Simulation summary

(110) PbGeS<sub>2</sub> surface (Pmc2<sub>1</sub>, #26) by r²SCAN+rVV10 → ionization energy 4.88 eV
(110) CuRbO surface (I4/mmm, #139) by r²SCAN+rVV10 → ionization energy 2.51 eV
(010) AlGa<sub>2</sub>AsSe<sub>3</sub> surface (Cm, #8) by DFT (r2SCAN) → ionization energy 5.55 eV
(100) SnZnCu<sub>2</sub>Te<sub>2</sub>Se<sub>2</sub> surface (C2, #5) by DFT (r2SCAN) → ionization energy 4.84 eV
(100) SrSiN<sub>2</sub> surface (P2<sub>1</sub>/c, #14) by DFT (r2SCAN) → ionization energy 2.34 eV
(102) BeCdS<sub>2</sub> surface (I-42d, #122) by DFT (r2SCAN) → ionization energy 6.50 eV
AgTmTe2 (P-3m1), (10-11) face by DFT (r2SCAN) (remark: 4f levels left out) → ionization energy 5.32 eV
(102) Zn<sub>2</sub>CdMgTe<sub>4</sub> surface (I-42m, #121) by DFT (r2SCAN) → ionization energy 5.62 eV
Mg2CdZn2Se5 (Cmc21), (100) surface by r²SCAN+rVV10 → ionization energy 6.50 eV
MgBe2Se3 (Cmc21), (100) surface by DFT (r2SCAN) → ionization energy 6.67 eV
Ag2S (P212121), (101) surface by DFT (r2SCAN) → ionization energy 5.56 eV
(10-14) rhombohedral perovskite praseodymium aluminate surface by DFT (r2SCAN) (remark: 4f levels left out) → ionization energy 6.60 eV
(100) β-AlGaO<sub>3</sub> surface by DFT (r2SCAN) → ionization energy 7.11 eV
GeAs4O12 (Pbcn), (100) surface by DFT (r2SCAN) → ionization energy 9.03 eV
(10-11) IrBiBa<sub>2</sub>O<sub>6</sub> surface (R-3, #148) by DFT (r2SCAN) → ionization energy 2.97 eV
(001) Mg<sub>2</sub>NF surface (I4<sub>1</sub>/amd, #141) by DFT (r2SCAN) → ionization energy 4.24 eV
InF3 (R-3c), (11-23) surface by r²SCAN+rVV10 → ionization energy 8.85 eV
(001) SrLi<sub>2</sub>Br<sub>4</sub> surface (Pnma, #62) by DFT (r2SCAN) → ionization energy 7.07 eV
RbPO<sub>2</sub>F<sub>2</sub> (rubidium difluorophosphate) (Pnma, #62), (001) face by DFT (PBEsol) → ionization energy 6.95 eV
(010) PtGeSe surface (Pca2<sub>1</sub>, #29) by r²SCAN+rVV10 → ionization energy 5.64 eV
VO(PO<sub>4</sub>) (vanadium oxyphosphate) (P4/n, #85), (001) face by DFT (r2SCAN) → ionization energy 8.80 eV
(100) SnS<sub>2</sub>O<sub>6</sub>F<sub>2</sub> surface (P2<sub>1</sub>/c, #14) by r²SCAN+rVV10 → ionization energy 7.01 eV
(110) Al<sub>2</sub>GeS surface (I-42d, #122) by DFT (r2SCAN) → ionization energy 5.22 eV
SrLaMgNbO6 (Pc), (010) surface by DFT (r2SCAN) → ionization energy 6.54 eV
(001) Er<sub>2</sub>Te<sub>4</sub>O<sub>11</sub> surface (C2/c, #15) by DFT (r2SCAN) (remark: 4f levels left out) → ionization energy 5.68 eV
(110) Al<sub>2</sub>SiS surface (I-42d, #122) by DFT (r2SCAN) → ionization energy 5.31 eV
Bi2ScS4Br (C2/m), (10-1) surface by r²SCAN+rVV10 → ionization energy 6.61 eV
Zr3N4 (Pnma), (100) surface by DFT (r2SCAN) → ionization energy 5.69 eV
tetradymite (Bi<sub>2</sub>Te<sub>2</sub>S) (R-3m, #166), (0001) face by r²SCAN+D4 → ionization energy 5.50 eV
La<sub>2</sub>O<sub>2</sub>Te (lanthanum oxytelluride) (I4/mmm, #139), (103) face by DFT (r2SCAN) → ionization energy 3.63 eV
TlBrCl (Fmm2), (010) surface by DFT (r2SCAN) → ionization energy 7.20 eV
SnSe (Pnma), (100) surface by r²SCAN+rVV10 → ionization energy 4.69 eV; vs observed: ionisation energy 4.92 eV (orthorhombic (GeS-type, Pnma), (100) face, XPS secondary cut-off)